GGA-PBEsol gives GaN$_4$Sc$_3$ (space group Cmmm) (biaxial ε$_∥$ = -0.5%, (010) plane) (remark: without LO-TO splitting) a maximum zone-center phonon frequency (no LO-TO splitting) of 671 cm⁻¹.
GGA-PBEsol gives N$_2$SrZr (space group R-3m) a modulus of rigidity (Hill average) of 117.2 GPa, a Hill Young's modulus E$_H$ of 283.6 GPa, an elastic constant C$_{11}$ of 326.0 GPa, an elastic constant C$_{12}$ of 82.49 GPa, an elastic constant C$_{13}$ of 76.50 GPa and an elastic constant C$_{33}$ of 344.9 GPa.
GGA-PBEsol gives Al$_5$PtRu$_4$ (space group P4/mmm) a bulk resistivity at room temperature of 11.6 μΩ cm.
r²SCAN gives GeRu$_2$Sn (space group P4/mmm) an enthalpy of formation of -0.11 eV per atom.
HSE predicts that B1 Cu3 La1 (space group Pm-3m) has a lowest optical phonon frequency at Γ (imaginary shown as negative) of -96.85 cm⁻¹.
vdW-DF-C09 gives Ca$_2$Mg$_3$Pd$_2$ (space group C2/m) a N(E) within ~0.2 eV of E$_F$ of 0.493 states/eV per atom.
PBEsol+D3(BJ) gives B1 cadmium sulfide (+1% strain applied along the [111] axis) a volume of 19.0 Å³ per atom. In experiments on unstrained CdS (F-43m), the volume is 24.81 Å³/atom (diffraction).
GGA-PBEsol gives S$_3$Te$_2$Zn$_5$ (space group Imm2) a polycrystalline shear wave velocity of 2.430 km/s and a Debye characteristic temperature from elastic data of 286.8 K.
HSE predicts that In3Al3Sb2As4 (space group P3m1) has an elastic constant C$_{13}$ of 31.48 GPa, an elastic constant C$_{33}$ of 117.6 GPa, an elastic constant C$_{44}$ of 28.82 GPa, a Poisson's ratio (Hill) of 0.268, a hardness (Vickers, empirical estimate) of 4.939 GPa and a longitudinal sound velocity v$_l$ (polycrystalline) of 4.624 km/s.
MS-B86bl predicts that AsGa$_2$In$_3$N$_4$ (space group R3m) (+2.25% [0001] uniaxial strain, lateral dimensions fixed) has a calculated E$_{gap}$ of 0.00 eV.
GGA-PBEsol predicts that Pb$_3$Si$_2$Sn$_3$ (space group P3m1) (biaxial ε$_∥$ = +1%, (0001) plane) has a N(E) within ~0.2 eV of E$_F$ of 0.217 states/eV per atom, a strain energy of 1.396 meV atom⁻¹ and a mean in-plane stress σ$_∥$ (positive = tensile) of 0.744 GPa.
PET-OMat-S (machine-learned potential) predicts that HfRu$_2$Zr (space group P4/mmm) has an elastic constant C$_{44}$ of 67.63 GPa, a Poisson's ratio (Hill) of 0.296, a longitudinal sound velocity v$_l$ (polycrystalline) of 5.193 km/s, a polycrystalline shear wave velocity of 2.796 km/s and a Debye characteristic temperature from elastic data of 359.5 K.
r²SCAN predicts that AlB$_8$Mg$_3$ (space group P6/mmm) has an enthalpy of formation of -0.19 eV per atom.
rev-vdW-DF2 gives BeTe$_2$Zn (space group P-4m2) a calculated min. direct gap of 2.012 eV.
DFT-LDA gives HgY (space group Pm-3m) an incompressibility of 81 GPa.
BLYP gives BC$_3$Zr$_3$ (space group P4/mmm) a N(E) within ~0.2 eV of E$_F$ of 0.241 states/eV per atom.
HSE gives RuGaGe (space group F-43m) (remark: without LO-TO splitting) a maximum zone-center phonon frequency (no LO-TO splitting) of 185 cm⁻¹.
r²SCAN predicts that Ge$_2$LaPtSn (space group I4mm) (remark: without LO-TO splitting) has a maximum zone-center phonon frequency (no LO-TO splitting) of 218 cm⁻¹.
BLYP predicts that FeSn2 (space group I4/mcm) (remark: not the ground state) has a magnetic moment of 0.53 μB/atom.
MACE-MPA-0+D3(BJ) (machine-learned potential) gives α-arsenic triselenide (-1% strain applied along the [001] axis) (remark: doubtful: it relaxed to a cell whose proportions differ from the given one's by over 8%) a strain energy of 0.574 meV atom⁻¹ and a uniaxial tensile stress (negative in compression) of -0.641 GPa.
GGA-PBEsol gives AuInSn (space group F-43m) an incompressibility of 75 GPa.
HSE predicts that CuGeOP (space group R3m) has a calculated E$_{gap}$ of 1.70 eV.
r²SCAN predicts that AgCaLaY (space group P4mm) has a volume of 31.5 Å³ per atom.
HSE predicts that Ba$_6$S$_3$SeTe$_2$ (space group C2) has a calculated E$_{gap}$ of 2.53 eV.
r2SCAN+D3(BJ) predicts that Al$_2$AsIn$_4$Sb$_5$ (space group P3m1) (biaxial ε$_∥$ = -2%, (0001) plane) (remark: doubtful: the gap is so narrow that the bands may be crossed or inverted) has a calculated E$_{gap}$ of 0.06 eV.
rVV10 gives Ca$_2$CuZn (space group R3m) an incompressibility of 28 GPa.
MN15-L predicts that FeIrNi (space group I4mm) has a magnetic moment of 1.47 μB/atom.
SevenNet-l3i5 (machine-learned potential) predicts that AuCu$_2$Hf$_3$ (space group P4/mmm) has an enthalpy of formation of -0.24 eV per atom.
rVV10 predicts that CSe (space group Pnma) (1 GPa) has a lowest optical phonon frequency at Γ (imaginary shown as negative) of -65.92 cm⁻¹.
vdW-DF2 predicts that BMg$_2$Pd$_2$Pt$_4$ (space group I4/mmm) has an enthalpy of formation of -0.65 eV per atom.
r²SCAN predicts that GdAuZn2Ga (space group I-4m2) has a volume of 18.8 Å³ per atom.
GGA-PBEsol gives SrZn2Cl5F (space group Cm) an electron effective mass of 0.56 m0.